Calculated properties

| Formula | Space group | Case | Method | Remark | Result | observed |
|---|---|---|---|---|---|---|
| Zr | Fm-3m | Hf substituting for Zr, 1 in 27 | r2SCAN | - | N(E) within ~0.4 eV of E_F 1.397 states/eV per atom | - |
| Ag1 Al3 | P4/nmm | (100) surface plane, 12.9 Å thick film | HSE06 | doubtful | N(E) within ~0.2 eV of E_F 0.307 states/eV per atom | - |
| Ga2Al4AsSb5 | Pmm2 | Pb substituting for Ga, 1 in 8 | rev-vdW-DF2 | - | calculated maximum bandgap in the neighbourhood of the Fermi energy 0.211 eV; calculated energy gap between occupied and unoccupied states 0.000 eV | - |
| Ti3WGeSi7 | P2 | neutral Si vacancy (site 5 of 7), 36-atom cell, from the pure elements | SevenNet-l3i5 (machine-learned potential) | - | formation enthalpy 1.5 eV | - |
| Ag2 Au5 In6 Sb2 | P1 | neutral Sb-site vacancy (10-fold site), 30-atom supercell, elemental reference states | PET-OMat-S (machine-learned potential) | - | formation enthalpy 0.5 eV | - |
| Mn1 Sc1 Si1 | P4/nmm | - | HSE06 | - | N(E) within ~0.2 eV of E_F 0.465 states/eV per atom; spin polarisation near the Fermi level 2.23 %; maximum local spin moment 3.451 μB | - |
| In4 S1 Se2 Te1 | Pm | In-site Pb (site 4 of 8), 1 out of 16 | HSE06+D3(BJ) | doubtful | total spin magnetic moment of the cell 0.500 μB; maximum local spin moment 0.060 μB | - |
| O3 Si1 Sr1 | Pna21 | (010) surface plane, 16.9 Å thick film | PBEsol | - | electron affinity (EA) 1.6 eV | - |
| Cu2 In2 S2 Se1 Te1 | P1 | - | PBEsol | - | mass density 5.524 g/cm^3; mean NN distance 2.381 Å; a-axis length 7.005 Å; lattice constant b 7.015 Å; unit cell dimension c 8.127 Å; avg. distance from Se to its 4 NNs 2.539 Å | - |
| N5 O1 Zr6 | C2/m | - | HSE06 | - | calculated bandgap energy 0.0 eV | - |
| Al2 Cu4 In2 S6 Se1 Te1 | P1 | - | r2SCAN | - | calculated bandgap energy 1.0 eV | - |
| K1 Sb1 Sr1 | P63/mmc | - | r2SCAN | - | m_e* 0.33 m₀ | - |
| Ag1 Cu1 Hg1 S4 Si1 | I-4 | S-site Sb, 1 out of 16 | PBEsol | doubtful | total spin magnetic moment of the cell 0.333 μB; maximum local spin moment 0.057 μB | - |
| Ge1 La1 Pd1 Si1 | Amm2 | - | SCAN+rVV10 | doubtful: it includes the strain energy of another functional's geometry | mixing energy relative to LaPdGe2 and LaPdSi2 in the Cmcm structure 13.45 meV/atom | - |
| Pt2Sn3 | R-3c | - | HISS | doubtful | N(E) within ~0.2 eV of E_F 0.250 states/eV per atom | - |
| Ca2 Cl2 Ni1 O10 Te4 | P-1 | Te-site Sb (4-fold site), 1 out of 8 | HSE06 | - | substitution energy E_sub 0.7 eV | - |
| Ac1 Se2 Tl1 | R-3m | - | r2SCAN | - | direction-averaged hole mass m_h (harmonic mean) 0.352 m₀ | - |
| Ba1 Ce1 I4 | C2/c | - | PBEsol | - | a-axis length 10.20 Å; lattice constant b 14.87 Å | b = 14.98 Å (single crystal, single-crystal X-ray diffraction, on the paper's own axes) |
| Na3PuO4 | Fmmm | neutral Na interstitial, 32-atom cell | HISS | - | calculated maximum bandgap in the neighbourhood of the Fermi energy 2.188 eV; calculated energy gap between occupied and unoccupied states 0.894 eV; total spin magnetic moment of the cell 13 μB; maximum local spin moment 3.452 μB | - |
| Ga2 O4 Sn1 | Ama2 | - | HSE06 | - | calculated maximum bandgap in the neighbourhood of the Fermi energy 4.156 eV; calculated energy gap between occupied and unoccupied states 4.156 eV | - |
| Al2 Ga4 N3 P3 | P2 | P-site Sn (next to 4 Ga), 1 out of 6 | r2SCAN | - | substitution energy E_sub 3.3 eV | - |
| Co2 Ni4 Zr1 | I4/mmm | (101) surface plane, 3.7 Å thick film | AM05 | - | magnetic moment per atom 0.6 μB per atom | - |
| Al2 As5 B1 Ga2 | R3m | Al-site Sn (site 2 of 2), 1 out of 8 | HSE06 | doubtful: it includes the strain energy of another functional's geometry | substitution energy E_sub 2.3 eV | - |
| Mo3ReS6Te2 | Pmm2 | Cl substituting for S (site 2 of 3), 16.7% Cl | r2SCAN+D3(BJ) | - | N(E) within ~0.4 eV of E_F 0.238 states/eV per atom | - |
| VCo3 | - | (0001) film, about 14 Å thick, with Fe for the outermost Co | optB88-vdW | doubtful | magnetic moment per atom 0.4 μB per atom | - |
| In3 Mg1 Sr1 | I-4m2 | (100) surface plane, 4.7 Å thick film | HSE06 | doubtful: it includes the strain energy of another functional's geometry | E_surf 0.7 J/m^2 | - |
| Ga1 N6 Sc3 Y2 | C2/m | neutral Sc-site vacancy (site 2 of 2), 36-atom supercell, elemental reference states | MACE-MPA-0 (machine-learned potential) | - | formation enthalpy 7.1 eV | - |
| O6 Sb1 Sr2 Y1 | R-3 | - | r2SCAN+D3(BJ)-ATM | - | m_e* 0.43 m₀ | - |
| Rh5 Ru1 Y6 | Cmmm | (010) surface plane, 14.3 Å thick film | r2SCAN | - | work function 3.6 eV | - |
| Ba3 Cr1 N3 | P63/m | N-site O, 1 out of 12 | r2SCAN | - | substitution energy E_sub -2.8 eV | - |
| B1 K2 Li1 O3 | P1 | O-site N (site 3 of 3), 1 out of 18 | r2SCAN+rVV10 | doubtful: it includes the strain energy of another functional's geometry | substitution energy E_sub 5.1 eV | - |
| Ag1 In1 Zr6 | Pm-3 | neutral In-site vacancy, 32-atom supercell, elemental reference states | PBEsol | - | formation enthalpy 3.9 eV | - |